With HSE06, we obtain for tetragonal RbAgC2 [P4_2/mmc, No. 131] a calculated band-gap energy of 3.49 eV.

With MS2, we obtain for orthorhombic Pb2GeTe3 [Immm, No. 71] a calculated band-gap energy of 0.52 eV.

With HSE06, we obtain for trigonal Lu3Cu3SeS5 [P31m, No. 157] a calculated band-gap energy of 2.49 eV.

Calculations on monoclinic Sr4GeSeBr2 [P2/m, No. 10] (using the Sr4GeSeI2 cell parameters) with HSE06 yield a calculated band-gap energy of 0.40 eV.

With HSE12s+SOC, we obtain for LuIrAl [P-62m] (-2.4% biaxial strain in the (0001) plane) a calculated band-gap energy of 0.00 eV.

Calculations on monoclinic OsS2Br12 [C2/m, No. 12] (P = 1 GPa) with HISS yield a calculated band-gap energy of 1.79 eV.

With RS-DDH, we obtain for Cs2InH4F [P4/mmm] a calculated band-gap energy of 3.24 eV.

With PBEsol, we obtain for Cd2LaNi [Cmcm] a calculated band-gap energy of 0.00 eV.

With r2SCAN+D3(BJ), we obtain for trigonal TiPt2SSe5 [P3m1, No. 156] a calculated band-gap energy of 0.00 eV.

Calculations on orthorhombic ordered Zr0.5Ti0.5O2 [Pmmm, No. 47] (uniaxial [010] strain of -1.2%) with PBEsol yield a calculated band-gap energy of 1.92 eV. When unstrained Zr0.5Ti0.5O2 (alloy, Pbcn) is measured, the band gap is 3.65 eV (diffuse reflectance at room temperature).

With BEEF-vdW, we obtain for rhombohedral CoAgAl6 [R-3, No. 148] a calculated band-gap energy of 0.00 eV.

Calculations on monoclinic CuPdTi2 [Pm, No. 6] with PBEsol yield a calculated band-gap energy of 0.00 eV.

With PBEsol, we obtain for tetragonal CsNa2VSe4 [I-42m, No. 121] a calculated band-gap energy of 0.96 eV.

With M06-2X, we obtain for tetragonal ordered Ge0.9Si0.1 [I-4, No. 82] a calculated band-gap energy of 2.83 eV.

With HISS+SOC, we obtain for tetragonal Au4Pb [I4/m, No. 87] (remark: doubtful: it relaxed to a cell whose proportions differ from the given one's by over 8%) a calculated band-gap energy of 0.00 eV.

With HSE06, we obtain for Rh2O3(II)-type Fe2O3 [Pbcn] (-2.25% biaxial strain in the (100) plane) a calculated band-gap energy of 2.12 eV. Experimentally, Fe2O3 (α) has a band gap of 2.2 eV (n-type).